Benchmark for BiMg2O2(PO4) (Pnma)

Volume
- calculated, r2SCAN meta-GGA: 12.28 Å³/atom
- expt.: 12.25 Å³/atom (diffraction)